DFT results

| compound | symmetry | case | theory | remark | result | observed |
|---|---|---|---|---|---|---|
| RuNbPb2O6 | #123 | (001) biaxial strain, ε = -0.75% | MACE-MPA-0 (machine-learned potential) | - | average volume per atom 13.4 Å³ per atom | - |
| Ga3In4As7 | #160 | 14% unlike-species pairs, R3m ordering | GGA-PBE | - | average volume per atom 27.1 Å³ per atom | - |
| InScO3 | R-3c | - | r²SCAN | - | average volume per atom 12.3 Å³ per atom | - |
| SnCdTe2 | #65 | [010], [001] shear strain component = +4.5% | AM05 | doubtful | electronic density of states near the Fermi level (within about 0.4 eV) 0.219 states/eV per atom | - |
| V2MnFe | P4/mmm | - | LDA | - | electronic density of states near the Fermi level (within about 0.2 eV) 1.110 states/eV per atom; mean carrier speed at the Fermi energy 2.259 10⁵ m/s; spin polarization near the Fermi level 22.89 %; largest atomic spin magnetic moment 0.322 Bohr magnetons | - |
| B2 rhodium aluminide | - | - | r²SCAN | - | temperature of fusion (T_fus) 2656 K; Poisson's ratio (Hill) 0.288; polycrystalline longitudinal elastic wave velocity vl 6.621 km/s; aggregate shear-wave velocity VS 3.609 km/s; Debye temperature from elastic constants 507.2 K | melting point 2333 K (phase-diagram study by thermal analysis) |
| Ni4Pd2PtCo | #99 | - | r²SCAN | - | electronic density of states near the Fermi level (within about 0.2 eV) 0.797 states/eV per atom; spin polarization near the Fermi level -61.74 %; largest atomic spin magnetic moment 2.175 Bohr magnetons | - |
| Ge2SbAsTe5 | P3m1 | - | HSE06@PBE | doubtful: the step to a band edge, which was taken from another method's bands, may not hold here | computed lowest direct bandgap 0.452 eV | - |
| Ba2SbTaS6 | #148 | - | GGA-PBE | - | formation energy -1.21 eV per atom | - |
| SnSi3O8 | #71 | (001) biaxial strain, ε = -3% | SevenNet-l3i5 (machine-learned potential) | - | elastic strain energy 40.33 meV/atom; mean in-plane stress σ∥ (positive = tensile) -24.97 GPa | - |
| beta-NiMn | - | (110) biaxial strain, ε = +2.4% | GGA-PBE | not the ground state | density ρ 7.552 g/cm^3; average nearest-neighbour interatomic distance 2.497 Å; shortest Ni–neighbor distance in the first coordination shell 2.497 Å; maximum first-shell Ni–neighbour separation r_max 2.568 Å; ε⊥ (normal to the (110) plane) -1.900 % | - |
| RbCsGe2Br6 | #123 | - | SevenNet-0 (machine-learned potential) | - | average volume per atom 34.4 Å³ per atom | - |
| CrWO6 | #99 | in the WMoO6 lattice | GGA-PBE | doubtful | average nearest-neighbour interatomic distance 1.758 Å; average of the 5 shortest interatomic distances from the Cr site 1.799 Å | - |
| FePI | Pmn21 | - | GGA-PBEsol | - | Debye temperature from elastic constants 404.3 K; directionally averaged hole effective mass (harmonic mean) 0.537 m0 | - |
| wurtzite gallium monoarsenide | #186 | - | LAK | - | average volume per atom 23.9 Å³ per atom | GaAs (F-43m): volume 22.59 Å³/atom (diffraction) |
| Al2CuPt | #164 | - | GGA-PBEsol | - | formation energy -0.46 eV per atom | - |